DFT results

compound & symmetry & system & expt. & theory & remark & result \\
\hline
β-gallium(III) selenide & Cc & Ca_Ga (site 2 of 2), substituted fraction x = 1/20 & undoped Ga2Se3 (β, Cc): band gap 1.98 eV (300 K, electrical) & HSE & - & computed maximum bandgap in the neighbourhood of the Fermi energy 1.153 eV; computed gap between the highest occupied and lowest unoccupied levels 1.153 eV; total magnetization of the cell 1 Bohr magnetons; maximum atom-resolved spin moment 0.302 Bohr magnetons \\
Cd3Zn4S4Se3 & R3m & - & - & HSE & - & computed maximum bandgap in the neighbourhood of the Fermi energy 1.761 eV; computed gap between the highest occupied and lowest unoccupied levels 1.761 eV \\
CaMg2Cu4 & I4/mmm & - & - & GGA-PBEsol & without LO-TO splitting & highest optical phonon frequency at Γ 418 1/cm \\
Fe2AlB2 & Cmmm & Zn substituting for Al, 10% Zn & - & GGA-PBEsol & - & D(E) averaged from about 0.4 eV below to about 0.4 eV above EF 0.496 states/eV per atom; spin polarisation near the Fermi level -5.31 %; total magnetization of the cell 23.97 Bohr magnetons; maximum atom-resolved spin moment 1.220 Bohr magnetons \\
SrCuRhSb2(100) slab & P4/nmm & 4.5-Å-thick slab & - & v2-sregTM & - & electron work function 3.53 eV \\
orthorhombic magnesium germanium nitride & Pna2_1 & Cd_Mg, 25% Cd doping & - & HSE & - & a 5.524 Å; cell length b 6.666 Å; c-axis lattice parameter 5.235 Å; mean distance between the dopant and its 4 nearest neighbours 2.225 Å; change in average atomic volume 2.994 % \\
ZrRuIrAl(110) slab & F-43m & 6.6-Å-thick slab & - & SG4 & - & electron work function 4.30 eV \\
Cd3Zn2SeTe4 & Imm2 & - & - & r2SCAN+SOC & doubtful: it includes the strain energy of another functional's geometry & ΔEf -0.58 eV atom⁻¹ \\
Li2BrI & Cm & Cl_Br (site 1 of 2), substituted fraction x = 1/12 & - & r²SCAN & - & ΔE_sub -0.40 eV \\
Ta3B4 & Immm & Hf_Ta (7-fold site), substituted fraction x = 1/15 & - & GGA-PBEsol & - & D(E) averaged from about 0.4 eV below to about 0.4 eV above EF 0.258 states/eV per atom \\
BeZnSn2As4 & I-4 & (100) surface, 8.6 Å film & - & HSE & - & E_vac − E_CBM 3.87 eV \\
YPtSi & Pnma & Hf_Y, substituted fraction x = 1/8 & - & HISS+SOC & - & D(E) averaged from about 0.4 eV below to about 0.4 eV above EF 0.279 states/eV per atom \\
Zr2Ti3NbN6 & P3m1 & Nb_Zr (q = 0) (site 2 of 2), 48 atoms per supercell & - & r²SCAN & doubtful: the cells may differ in a second way, such as a distortion that only some of them made, so their differences needn't come from the stated change & largest displacement of a host atom 0.123 Å \\
ScNi4Ga & F-43m & Va_Ga (q = 0), 24 atoms per supercell & - & LDA & - & D(E) averaged from about 0.4 eV below to about 0.4 eV above EF 0.784 states/eV per atom \\
Zr2N2Te(11-20) slab & P6_3/mmc & 5.5-Å-thick slab & - & HSE & - & IP 6.08 eV \\
PbCdSeTe & R3m & - & - & GGA-PBEsol & - & a 4.429 Å; c-axis lattice parameter 22.82 Å \\
Ti5Ru4Al & P4/mmm & - & - & vdW-DF3-opt2 & doubtful: it includes the strain energy of another functional's geometry & ΔEf -0.67 eV atom⁻¹ \\
IrSn2 & Fm-3m & In_Sn, substituted fraction x = 1/16 & - & vdW-DF3-opt2 & - & ΔE_sub 0.13 eV \\
GdCu4In & F-43m & - & ordered moment 6.9 μB (for Gd, 2 K, hot-neutron powder diffraction) & LDA & doubtful & maximum atom-resolved spin moment 6.912 Bohr magnetons \\
Ga7P6As & R3m & Ga_P (q = 0) (site 1 of 6), pure-element reservoirs, 42-atom supercell & - & GGA-PBEsol & - & E_form 2.49 eV \\
CoNi2Cu3Al6 & Cmmm & - & - & PBEsol+DMFT & - & max. long-lived d moment (PM state) 0.290 Bohr magnetons; largest instantaneous d-electron local moment 1.337 Bohr magnetons \\
KMoPO5Cl & P4/nmm & Se_P, substituted fraction x = 1/4 & - & HISS & doubtful: the result may have an error that comes from the set-up or the analysis & maximum atom-resolved spin moment 0.504 Bohr magnetons \\
La3SmN4 & Pm-3m & - & - & GGA-PBEsol & - & ρ 7.382 g/cc; mean nearest-neighbour distance 2.597 Å; a 5.195 Å; average bond length from Sm to its 6 closest atoms 2.597 Å; average bond length from La to its 6 closest atoms 2.597 Å \\
MoPd2 & Cmcm & - & - & vdW-DF3-opt1 & doubtful: it includes the strain energy of another functional's geometry & ΔEf -0.13 eV atom⁻¹ \\
ZrTiWSi2 & Cmmm & - & - & r²SCAN & - & D(E) averaged from about 0.4 eV below to about 0.4 eV above EF 0.386 states/eV per atom; modulus of rigidity (Hill average) 117.5 GPa; modulus of elasticity (Hill average) 290.6 GPa; enthalpy of mixing ΔH_mix from the P4/mbm end members Ti2WSi2 and Zr2WSi2 26.40 meV/atom; VRH Poisson's ratio 0.236; longitudinal wave velocity of the polycrystalline aggregate 6.559 km/s \\
GaSF & R3m & freestanding sheet, 3 ML & - & LDA & doubtful & electron work function 3.41 eV \\
Ta2Mo2Se5Te3 & P3m1 & Ta_Mo (q = 0) (next to 6 Se), 36 atoms per supercell & - & GGA-PBEsol & doubtful & total magnetization of the cell 0.000 Bohr magnetons \\
SrCo3Rh2P2 & Cm & - & - & optB86b-vdW & doubtful: it includes the strain energy of another functional's geometry & ΔEf -0.52 eV atom⁻¹ \\
FePd5Cu6(001) slab & Immm & 5.7-Å-thick slab & - & WC & - & electron work function 4.83 eV \\
HfZrCo2Ni2In2 & P-4m2 & - & - & GGA-PBEsol & - & D(E) averaged from about 0.4 eV below to about 0.4 eV above EF 0.801 states/eV per atom; spin polarisation near the Fermi level -9.63 %; maximum atom-resolved spin moment 0.565 Bohr magnetons; enthalpy of mixing ΔH_mix from the F-43m end members HfCoNiIn and ZrCoNiIn 0.182 meV/atom \\
SrCa3O4 & Pm-3m & Bi_Sr, substituted fraction x = 1/4 & - & DD-RSH-CAM & - & computed gap between the highest occupied and lowest unoccupied levels 0.000 eV \\
Pd2NiAu(110) slab & P4/mmm & 3.9-Å-thick slab & - & r2SCAN+rVV10 & doubtful: it includes the strain energy of another functional's geometry & surface energy γ 1.96 J/m² \\